First-principles data

Formula  Symmetry  System  Functional  Calculated minimum direct energy gap [eV]  measured
Si2N2O  Cmc21  (010) surface, 5.5 Å film  DFT-HSE06  4.204  -
RbLaO2  R-3m, No. 166  -  PBE+D3(BJ)  3.532  -
zinc blende magnesium selenide  -  (110)-oriented surface, 8.4 Å film  HSE06@PBE  3.734  bulk MgSe (zinc blende, F-43m): band gap = 4.05 eV (300 K)
Mg3P2  Pn-3m  (111) surface, 10.4 Å film  HSE06@PBE  2.075  bulk Mg3P2 (Ia-3): band gap = 1.6 eV (approximate value)
moganite (SiO2)  C2/c  (001) surface, 13.7 Å film  DFT (LDA)  2.080  bulk SiO2 (P42/mnm): optical gap = 8.75 eV (single crystal, 290 K, optical absorption threshold)
cubic silver oxide  -  -  HSE06@PBE  1.217  band gap = 1.2 eV (approximate value)
ferroelectric lithium niobate  -  (11-20)-oriented surface, 7.6 Å film  HSE06@PBE  4.645  bulk LiNbO3 (R3c): smallest direct gap = 3.9 eV (single crystal, 298 K, direct transition)
wurtzite AlP  P63mc  -  DFT-HSE06  3.167  AlP (zincblende, F-43m): smallest direct gap = 3.62 eV (300 K, excitonic gap, photoluminescence)